Simulation summary

Crystal, Symmetry, Theory, Result, measured
MnBe12, I4/mmm, r2SCAN+rVV10, volume per atom 8.2 Å³ per atom, -
Ba2YBiO6, "R-3, #148", r2SCANh, volume per atom 15.7 Å³ per atom, Ba2YBiO6 (Fm-3m): volume = 15.73 Å³/atom (diffraction)
BiAsO3, "P21/m, #11", DFT-r2SCAN, net magnetization 0.00 μB/atom, -
CsCu2F7, "P4/mmm, #123", DFT-r2SCAN, formation energy per atom -1.97 eV atom⁻¹, -
LiPrPb6, "P63/mmc, #194", DFT-r2SCAN, formation energy per atom -0.30 eV atom⁻¹, -
AgPt3O6, "Cmmm, #65", DFT-r2SCAN, density 11.20 g/cm3; density of states at the Fermi energy 0.226 per eV per atom, -
wolframite-type scandium niobate, -, DFT-HSE06, calculated direct band gap 5.17 eV, "band gap = 4.8 eV (monoclinic wolframite-type, powder, UV-vis diffuse reflectance)"
OsNCl3, "P42nm, #102", rev-vdW-DF2, net magnetization 0.00 μB/atom, -
MnCr2WO8, "Imm2, #44", r2SCAN+U, formation energy per atom -2.17 eV atom⁻¹, -
CsFe2AuO5, "Pmma, #51", r2SCAN+U, formation energy per atom -1.26 eV atom⁻¹, -
NaNbOBr4, "P1, #1", rev-vdW-DF2, calculated difference between the minimum direct gap and the fundamental band gap of the freestanding monolayer 0.13 eV; monolayer ionization potential 7.24 eV; vacuum level difference across the freestanding monolayer 0.00 eV; calculated bandgap difference ΔE_g (isolated layer minus bulk crystal) 0.02 eV; 2D magnetization M_2D of a freestanding layer 0 μB per nm², -
RbCd2P3, Imm2, DFT-r2SCAN, density 4.46 g/cm3; energy relative to competing phases 176 meV/atom; crystal binding energy relative to isolated atoms 2.36 eV atom⁻¹; density of states at the Fermi energy 0.12 per eV per atom, -